HSE06 hybrid DFT predicts that PbFCl-type NdSF has a largest spin moment on one atom of 2.839 μB.
r2SCAN meta-GGA gives orthorhombic CaMn2O5 in Pmmn (remark: not the ground state) a largest spin moment on one atom of 2.744 μB.
DFT (PBEsol) predicts that AgRu in P4/mmm (remark: doubtful) has a largest spin moment on one atom of 0.178 μB.
HSE06 hybrid DFT gives monoclinic MnV5B8 in C2 (-1.5% biaxial strain in the (100) plane) (remark: doubtful) a largest spin moment on one atom of 2.917 μB.
DFT-LDA predicts that monoclinic Pd2CrTe4 in C2/m (spins parallel) has a largest spin moment on one atom of 2.204 μB.
r2SCAN meta-GGA predicts that rhombohedral Sc2MnZrO6 in R3 (on the lattice of Sc2MnTiO6) has a largest spin moment on one atom of 4.467 μB.
PBEsol+SOC gives Cu2MnZrS4 in Fmm2 a largest spin moment on one atom of 3.958 μB and a largest orbital moment on one atom, in size of 0.004 μB.
r2SCAN meta-GGA gives tetragonal CaCrCoC2 in I-4m2 (spins parallel) (remark: doubtful) a largest spin moment on one atom of 1.210 μB.
HSE06 hybrid DFT predicts that tetragonal CsRb2RhO4 in I-4m2 (-3% uniaxial strain along [001]) has a largest spin moment on one atom of 0.919 μB, an energy relative to the unstrained cell of 2.077 meV/atom and a uniaxial stress, positive in tension of -0.936 GPa.
PBEsol+SOC gives rhombohedral CsIrF6 in R-3m (-0.75% uniaxial strain along [0001]) a largest spin moment on one atom of 0.688 μB and a largest orbital moment on one atom, in size of 0.264 μB.
HSE06+D3(BJ) gives monoclinic VPtS4 in Cm (spins up-up-down) a largest spin moment on one atom of 1.120 μB.
r2SCAN meta-GGA gives trigonal Cs2MnF6 in P-3m1 a largest spin moment on one atom of 2.781 μB.
DFT (PBEsol) gives CuMnO2 in P-1 (+0.5% uniaxial strain along [100]) a largest spin moment on one atom of 3.478 μB, an energy relative to the unstrained cell of 0.126 meV/atom and a uniaxial stress, positive in tension of 0.914 GPa. As measured, unstrained CuMnO2 (triclinic low-temperature crednerite (C-1 setting), P-1) has an ordered moment of 3.03 μB (for Mn, 4 K, neutron powder diffraction).
rev-vdW-DF2 predicts that rhombohedral Sr2MnBr6 in R-3 has a largest spin moment on one atom of 4.399 μB.
r2SCAN meta-GGA gives trigonal Ba2CoZnO2S2 in P3m1 (on the lattice of Sr2CoZnO2S2) a largest spin moment on one atom of 2.454 μB and a median energy of the optical transitions of 6.796 eV.
r²SCAN+D3(BJ) predicts that monoclinic C14H20CuF12N2O2 in P2/c has a largest spin moment on one atom of 0.620 μB.
r2SCAN meta-GGA gives Ni2GeO4 in Fd-3m (at 2.5 GPa) a largest spin moment on one atom of 1.656 μB and a median energy of the optical transitions of 7.950 eV. Measurements on Ni2GeO4 (cubic, Fd-3m) at ambient pressure find an ordered moment of 2.2 μB (for Ni, 4.2 K).
HSE06 hybrid DFT predicts that tetragonal SrMnSn in P4/nmm (at 1 GPa) has a largest spin moment on one atom of 4.314 μB.
HSE12 predicts that orthorhombic LuNiO3 (+4.5% shear strain between [010] and [100]) has a largest spin moment on one atom of 1.130 μB. When LuNiO3 (Pnma) is measured, the ordered moment is 1.4 μB (for Ni, the larger of two Ni sites' moments, at 2 K, by neutron diffraction, on a powder).
PBEsol+SOC predicts that tetragonal PrSCl in P4/nmm (+3.6% shear strain between [110] and [001]) has a largest spin moment on one atom of 1.879 μB and a largest orbital moment on one atom, in size of 1.471 μB.
mBJ predicts that monoclinic MgMnMo2O8 in P2 (+1% biaxial strain in the (010) plane) has a largest spin moment on one atom of 4.457 μB.
PBEsol+SOC predicts that hexagonal EuPt5 in P6/mmm has a largest spin moment on one atom of 6.340 μB and a largest orbital moment on one atom, in size of 0.742 μB.
SOGGA11 predicts that triclinic Mg2MnN3 in P-1 has a largest spin moment on one atom of 0.855 μB.
SOGGA gives orthorhombic HoSCl in Pmmn (remark: doubtful: the cells may be in different spin or electronic states, so their differences needn't come from the stated change) a largest spin moment on one atom of 3.770 μB.
HSE06 hybrid DFT predicts that monoclinic Ba2UAg2S5 in C2/m has a largest spin moment on one atom of 2.063 μB.
rVV10 predicts that cubic C4H12Br4FeAs in F-43m has a largest spin moment on one atom of 3.674 μB and a Poisson's ratio (Hill average) of 0.279.
HLE17 predicts that trigonal Cs2PuCl6 in P-3m1 has a largest spin moment on one atom of 4.662 μB.
HSE06 hybrid DFT predicts that rhombohedral ScMn3S4 in R-3m has a largest spin moment on one atom of 4.352 μB.
revM06 predicts that rhombohedral TlUF6 in R-3 has a largest spin moment on one atom of 1.069 μB.
HSE06+D3(BJ) predicts that Cu2RhBr6 in R-3 has a largest spin moment on one atom of 0.255 μB.
DFT-LDA gives orthorhombic K2MnF4 in Fmmm a largest spin moment on one atom of 4.775 μB. Experiment gives K2MnF4 (phase not stated) an ordered moment of 4.54 μB (for Mn, 4.2 K, neutron diffraction).
OFR2 gives tetragonal Fe3Pd4Si in I4/mmm (remark: not the ground state) a largest spin moment on one atom of 2.993 μB.